First-principles data

Calculations on Ca3Al2O6 in I4/mmm with rigid-ion Morse (force field) yield an atomic volume of 11.5 Å³/atom. As measured, Ca3Al2O6 (Pm-3m) has a volume of 13.43 Å³/atom (diffraction).